Computed values

* LuTaO4 (P2/c): GGA-PBE atomic volume 12.4 Å3/atom; vs expt.: volume = 11.92 Å³/atom (diffraction)
* VGe2Sb (R3m): PET-OMAD-S (machine-learned potential) K0 78 GPa